Calculated properties

compound; space group; case; method; remark; result; experimental value
NiAs-type MgTe; -; -; M06-SX; -; volume 25.9 Å³ per atom; MgTe (P63mc): volume = 32.42 Å³/atom (diffraction)
WAu5; Cmmm; -; GGA-PBEsol; -; formation energy 0.34 eV per atom; -
SrRb₂F₂I₂; I4/mmm; on the lattice of Rb2CaF2I2; HSE; -; calculated band gap 5.23 eV; -
Ni₇Re; Fm3̄m; -; SevenNet-0 (machine-learned potential); -; lowest optical phonon at the zone centre (negative if imaginary) 96.21 cm⁻¹; -
Mg4CuO5; I4/m; -; MACE-MPA-0 (machine-learned potential); without LO-TO splitting; highest zone-center phonon 475 cm⁻¹; -
Ni5Si; P-62m; +1.5% uniaxial strain along [11-20]; r²SCAN; -; "lattice constant a 4.239 Å; lattice constant c 3.987 Å; density 8.517 g/cm³; mean distance to the nearest neighbour 2.428 Å; shortest distance from Si to its first shell of neighbours 2.427 Å; longest distance from Si to its first shell of neighbours 2.478 Å"; -
IrHfLiGe; F4̄3m; -; GGA-PBEsol; -; electron effective mass 0.39 electron masses; -
WScN₃; R3c; -; GGA-PBEsol; -; static dielectric constant 83.8; -
CuCo; Pm3̄m; -; MEAM (force field); -; "shear modulus (Hill average) 42.04 GPa; Young's modulus (Hill average) 115.7 GPa; energy relative to the Amm2 structure 191.6 meV/atom; Poisson's ratio (Hill average) 0.376"; -
HgPbTe₂; C2/m; -; HSE; -; density of states within about 0.4 eV of the Fermi level 0.228 states/eV per atom; -
V₅MgO₁₂; C2; -2% uniaxial strain along [100]; HSE; -; calculated band gap 1.19 eV; -
Fe₃N₂; R3̄c; spins parallel; HSE; -; magnetic moment 2.00 μB per atom; -
KHF₂; C2/m; on the lattice of TlHF2; r²SCAN; -; bulk modulus 12 GPa; unstrained KHF2 (I4/mcm): bulk modulus = 25.1 GPa (powder)
Bi₃Se₃O₂; I4/mmm; at 4 GPa; SevenNet-0+D3(BJ) (machine-learned potential); -; volume 21.3 Å³ per atom; -
Ag2HgSnSTe3; Cm; +0.8% biaxial strain in the (010) plane; HSE; -; calculated smallest direct gap 0.462 eV; -
CrCs₂F₄; I4/mmm; -; OFR2; "not the ground state; doubtful: it includes the strain energy of another functional's geometry"; formation energy -2.57 eV per atom; -
Zr₄Se₃Te₅; Cm; -; r²SCAN+rVV10; -; "density 5.774 g/cm³; mean distance to the nearest neighbour 2.794 Å; lattice constant a 28.59 Å; lattice constant b 3.842 Å; lattice constant c 6.650 Å; β of the conventional cell 102.6 °"; -
AgK₇O₄; Imm2; -; MACE-MPA-0 (machine-learned potential); -; volume 25.0 Å³ per atom; -
Ru3Ir; P3m1; -1.2% biaxial strain in the (0001) plane; GGA-PBEsol; -; "density of states within about 0.4 eV of the Fermi level 0.797 states/eV per atom; energy relative to the unstrained cell 10.15 meV/atom; mean in-plane stress, positive in tension -9.925 GPa"; -
PbLi₂Si; F4̄3m; -; vdW-DF-cx; -; lowest optical phonon at the zone centre (negative if imaginary) 139.5 cm⁻¹; -
Pt₂NiCo₂₁; Immm; -; rMS-RPBEl; -; "density of states within about 0.4 eV of the Fermi level 0.881 states/eV per atom; spin polarisation near the Fermi level -66.63 %; largest spin moment on one atom 1.849 μB"; -
MgAgAlSe3; Cm; -3% uniaxial strain along [010], other dimensions held; GW (G0W0@HSE06); -; calculated band gap 2.45 eV; -
TiNb₂Sr₃O₉; P3̄m1; -; MACE-MPA-0 (machine-learned potential); -; "shear modulus (Hill average) 84.08 GPa; Young's modulus (Hill average) 216.5 GPa; elastic constant C11 275.6 GPa; elastic constant C12 109.7 GPa; elastic constant C13 123.7 GPa; elastic constant C33 263.8 GPa"; -
hexagonal La₂O₃; -; +2.4% shear strain between [0001] and [1-100]; r²SCAN; doubtful; hole mass (harmonic mean over directions) 1.644 m_e; -
Ag₁₁Mn₃; C2/m; -; SevenNet-l3i5 (machine-learned potential); -; lowest optical phonon at the zone centre (negative if imaginary) 36.51 cm⁻¹; -
Cu₅Co; P2/m; -; HSE12s; -; magnetic moment 0.33 μB per atom; -
Rh₈IrRuV₂; C2/m; +1.2% shear strain between [100] and [010]; r²SCAN; -; calculated band gap 0.00 eV; -
AlGa₃In₂As₆; P1; C2 order with 43% unlike pairs; HSE; doubtful: it includes the strain energy of another functional's geometry; energy relative to the C222 order -0.947 meV/atom; -
Al2GeSe; I-42d; -0.8% biaxial strain in the (001) plane; HSE; -; "calculated smallest direct gap 2.039 eV; hole mass (harmonic mean over directions) 0.482 m_e; energy relative to the unstrained cell 1.052 meV/atom; mean in-plane stress, positive in tension -0.819 GPa"; -
orthorhombic CrB; -; +3% shear strain between [001] and [100]; MGGAC; -; "density of states within about 0.2 eV of the Fermi level 0.607 states/eV per atom; mean Fermi velocity 3.563 10⁵ m/s"; -
B1 LiH; -; -; DFT-LDA; -; "Poisson's ratio (Hill average) 0.069; longitudinal speed of sound in a polycrystal 10.96 km/s; transverse speed of sound in a polycrystal 7.455 km/s; elastic Debye temperature 1238 K"; Poisson's ratio = 0.086 (polycrystal, 298 K, 7Li isotope, ultrasound), longitudinal speed of sound = 10.05 km/s (polycrystal, 298 K, 7Li isotope, ultrasound), transverse speed of sound = 6.83 km/s (polycrystal, 298 K, 7Li isotope, Voigt average of single-crystal constants, ultrasound), Debye temperature = 1190 K (calorimetric, 7LiH, low-temperature value)
GaInNAs; Pmm2; -; r²SCAN; -; density of states within about 0.4 eV of the Fermi level 0.057 states/eV per atom; -